[PET-OMat-S+D3(BJ) (machine-learned potential)] Mn2Cu2NiO6 [R3, rhombohedral]: volume per atom = 10.1 Å³ per atom
[r2SCAN] UAsTe [P4/nmm, tetragonal], +3% equibiaxial strain in (001) (remark: doubtful): lowest zone-center optical phonon frequency (negative if imaginary) = 46.95 cm⁻¹
[PET-OMat-S+D3(BJ) (machine-learned potential)] C8H8Fe2N8O4S2 [P-1]: volume per atom = 12.9 Å³ per atom [expt.: volume 12.20 Å³/atom (183 K, diffraction)]
[HSE06] hexagonal-diamond Ge [P63/mmc]: computed minimum direct energy gap = 0.417 eV
[HSE06] Ni2PtCoSi5 [Imm2, orthorhombic]: D(E) averaged from about 0.2 eV below to about 0.2 eV above E_F = 0.269 states/eV per atom
[PBEsol] MnCo5Ga6 [Cmmm], on the lattice of MnCo5Al6: average nearest-neighbor distance = 2.442 angstrom, avg. NN distance at the Ga site (8 neighbors) = 2.457 angstrom
[WC] SnMoS4 [Pmma] (remark: doubtful: the cell's symmetry or starting geometry may have kept it from a lower structure): formation enthalpy = -0.45 eV/atom
[SCAN] In2Mn [P4/mmm, tetragonal]: magnetic moment = 1.10 μB per atom
[PET-OMat-S (machine-learned potential)] BiInKH [P3m1, trigonal]: G_H = 14.75 GPa, Young's modulus E in the Hill approximation = 35.55 GPa, C11 = 53.39 GPa, C12 = 15.41 GPa, C13 = 3.78 GPa, C33 = 35.17 GPa
[PET-OMat-S (machine-learned potential)] Pd3MoSi5 [P3m1, trigonal]: G_H = 21.39 GPa, Young's modulus E in the Hill approximation = 60.80 GPa, C11 = 150.8 GPa, C12 = 109.7 GPa, C13 = 116.1 GPa, C33 = 186.7 GPa
[MACE-MPA-0 (machine-learned potential)] Ta2CaO6 [C2/m, monoclinic]: compression modulus = 96 GPa
[r2SCAN] Y8AsPS4 [Amm2, orthorhombic]: D(E) averaged from about 0.4 eV below to about 0.4 eV above E_F = 0.531 states/eV per atom
[r2SCAN] Al5PdY [P4/mmm, tetragonal], +0.5% strain applied along the [100] axis: computed energy gap = 0.00 eV
[rev-vdW-DF2] orthorhombic Bi2S3, +3% equibiaxial strain in (100): volume per atom = 25.8 Å³ per atom [expt.: unstrained Bi2S3 (Pnma): volume 24.91 Å³/atom (diffraction)]
[HSE06+D3] TiS3 [P21/m], +1.8% shear strain between [100] and [010]: computed energy gap = 1.01 eV [expt.: unstrained TiS3 (P21/m): band gap 0.9 eV (77 K, photocurrent spectroscopy)]
[HSE06] ZnCu4Hf [F-43m, cubic]: D(E) averaged from about 0.2 eV below to about 0.2 eV above E_F = 0.107 states/eV per atom
[LMBJ] BiPbAsO5 [P-1, triclinic]: computed minimum direct energy gap = 4.720 eV
[HSE06] In3Al2P4As [Imm2]: computed minimum direct energy gap = 1.977 eV
[HISS] Sr2ZrNi3Sb4 [P-4m2]: volume per atom = 22.2 Å³ per atom
[r2SCAN] SiO2 [P6322, hexagonal], -2.4% strain applied along the [11-20] axis: energy at which optical absorption first reaches 10 per micrometre = 8.502 eV, reflectance at 589 nm = 3.490 %, refractive index at 589 nm = 1.459, optical extinction coefficient at a wavelength of 589 nm = 0.000, refractive index at 193 nm = 1.572, optical extinction coefficient at a wavelength of 193 nm = 0.000 [expt.: unstrained SiO2 (quartz, P3121): refractive index 1.544 (optical frequencies)]
[LDA] Cu3CoMg2O6 [Pm, monoclinic], spin-parallel state: D(E) averaged from about 0.4 eV below to about 0.4 eV above E_F = 0.505 states/eV per atom, DOS spin polarization near E_F = -3.98 %, maximum local spin moment = 0.171 Bohr magnetons
[HSE06] AlMo4 [I4/m, tetragonal]: formation enthalpy = -0.12 eV/atom
[HSE06] Pb3SnMgTe5 [R3m], -1% uniaxial strain along [11-20]: computed minimum direct energy gap = 0.987 eV
[r2SCAN] SrB2PbO6 [R-3]: orientationally averaged effective hole mass (harmonic average) = 2.384 m_0